First-principles data

Compound; Symmetry; System; Functional; Calculated direct gap Eg,dir [eV]; lab value
Ruddlesden-Popper Sr2TiO4; I4/mmm; -; DFT-HSE06; 3.614; -
alpha-MgH2; -; -0.5% uniaxial strain parallel to [110]; AM05; 4.372; -
cubic perovskite KTaO3; -; -; PW91; 2.760; smallest direct gap 4.35 eV (single crystal, spectroscopic ellipsometry)
2H-AlN; -; -; GW (G₀W₀@PBE); 5.715; band gap 6.2 eV (wurtzite, 300 K, direct)
c-BAs; -; +2.4% uniaxial strain parallel to [001]; DFT-PBEsol; 3.095; unstrained BAs (zinc blende, F-43m): smallest direct gap 4.12 eV (300 K, spectroscopic ellipsometry)
ilmenite-type MgGeO3; R-3, no. 148; under an applied pressure of 4 GPa; GLLB-SC; 7.013; MgGeO3 (Pbca) at ambient pressure: optical gap 5.68 eV (polycrystal, 295 K, diffuse reflectance)
Au2S; Pn-3m, no. 224; -; GW (G₀W₀@LDA); 2.786; -
Mg3ZnO4; P4/mmm, no. 123; ε_biax = -2.4% in the (001) plane, all other strains zero; DFT-HSE06; 5.730; -
Ga2SeS; R3m, no. 160; -; HSE06@PBE; 1.897; -
AlBNP; P3m1, no. 156; -; HSE06@PBE; 2.168; -
CaMg2As2; P-3m1, no. 164; -; HSE06@PBE; 2.410; -
AlBNAs; R3m, no. 160; under an applied pressure of 6 GPa; rev-vdW-DF2; 0.789; -
InAlN2; R3m, no. 160; (0001) in-plane biaxial strain of +1.6%; HSE06@PBE; 1.904; Al0.5In0.5N (alloy, wurtzite, P63mc): optical gap 2.56 eV (film, sputtered on sapphire, degenerate n-type 10^20-10^21 cm-3, Burstein-Moss shifted)
zinc blende BP; F-43m, no. 216; -; DFT-HSE06; 4.370; BP (F-43m): smallest direct gap 4.25 eV (film, photo- and electroreflectance)
Zn2STe; R3m, no. 160; -0.5% uniaxial strain parallel to [0001]; HSE06@PBE; 1.133; -
rock salt PbS; -; -; DFT-HSE06; 0.924; smallest direct gap 0.41 eV (rocksalt, 300 K, direct)